Computed values

La2Nb2N5Cl (space group Imm2)
functional: r2SCANh
calculated E_gap: 1.93 eV

CeTh3O8 (space group I4/mmm)
functional: r2SCAN
ΔH_f: -4.07 eV per atom

Rb2LiVI6 (space group C2/m)
functional: r2SCAN+rVV10
calculated smallest direct gap: 0.81 eV

EuYF5 (space group P4/nbm)
functional: r2SCAN
remark: the magnetic order is undecided
largest site-resolved magnetic moment: 6.79 μB
J_s: 0.89 T
energy change from FM to the most stable non-FM ordering: 0.0 meV per magnetic atom

AgMnF4 (space group R-3)
functional: PBE
magnetic moment per atom: 0.67 μB/atom

CaNi2Al3 (space group P6/mmm)
functional: PBE
ΔH_f: -0.47 eV per atom

NaLi2P (space group Pmmn)
functional: DD-RSH-CAM
calculated E_gap: 2.02 eV

Cs2LiVO4 (space group Cmc21)
functional: r2SCAN+rVV10
bulk modulus: 38 GPa

Ra2SbBr (space group I41/amd)
functional: HSEsol
calculated smallest direct gap: 1.09 eV
ρ: 6.06 g cm⁻³
energy above the lowest-energy combination of other phases: 12 meV atom⁻¹

Ce2Mn8Al9 (space group R-3m)
functional: r2SCAN
ρ: 4.96 g cm⁻³
energy above the lowest-energy combination of other phases: 44 meV atom⁻¹
atomization energy per atom: 3.78 eV per atom
Fermi-level density of states: 0.62 per eV per atom

BeIn2S4 (space group I-42m)
functional: HSE06
calculated smallest direct gap: 2.77 eV
ρ: 3.81 g cm⁻³
energy above the lowest-energy combination of other phases: 0 meV atom⁻¹

alpha-BaCu2S2
functional: HSEsol
volume per atom: 18.8 Å³ per atom
expt.: volume 19.67 Å³/atom (diffraction)

CaRu3B2 (space group P6/mmm)
functional: r2SCAN
ΔH_f: -0.29 eV per atom

CuSnF8 (space group Cmmm)
functional: optB86b-vdW
remark: the magnetic order is undecided
largest site-resolved magnetic moment: 0.22 μB
J_s: 0.08 T
magnitude of the spin polarization at the Fermi level: 100 %
energy change from FM to the most stable non-FM ordering: -0.2 meV per magnetic atom

ZnVO3 (space group I4mm)
functional: r2SCAN
largest site-resolved magnetic moment: 0.70 μB
J_s: 0.00 T
energy change from FM to the most stable non-FM ordering: -9.7 meV per magnetic atom

Zr3Cu8P7 (space group R-3m)
functional: r2SCAN
ρ: 6.11 g cm⁻³
energy above the lowest-energy combination of other phases: 2 meV atom⁻¹
atomization energy per atom: 4.66 eV per atom
Fermi-level density of states: 0.14 per eV per atom